Computed values

Compound  Symmetry  Case  measured  Method  Result
calcium zinc titanium oxide (CaZn3Ti4O12)  Im-3, no. 204  -  -  DFT-r2SCAN  volume 10.3 Å³ per atom
rutile-type SiO2  -  -  optical gap = 8.75 eV (single crystal, 290 K, optical absorption threshold)  DFT-HSE06  calculated least direct gap 7.66 eV
titanium cobalt germanide (TiCoGe)  P4/nmm, no. 129  -  -  DFT-r2SCAN  density 7.08 g/cm³; cohesive energy 4.96 eV/atom; states at Fermi level 0.364 per eV per atom
Na-Zr-Pd compound NaZrPd6  P4/mmm, no. 123  (101)-oriented surface  -  DFT-r2SCAN  work function 4.00 eV
SrAg2GeS4  I222, no. 23  -  -  r2SCAN+rVV10  volume 22.1 Å³ per atom
MgCdP2S6  C2, no. 5  (001)-oriented surface  -  band alignment in G0W0 (on r2SCAN's bands)  ionisation energy by G0W0 7.58 eV; electron affinity by G0W0 at the most stable face 3.58 eV
Ca-Ni-Ga compound CaNi4Ga6  P-6m2, no. 187  (10-10)-oriented surface, spin polarization neglected  -  DFT-r2SCAN  surface energy 1.21 J/m²
Zr3TaN4  P4/mmm  -  -  DFT-r2SCAN  shear modulus 153 GPa; Young's modulus 389 GPa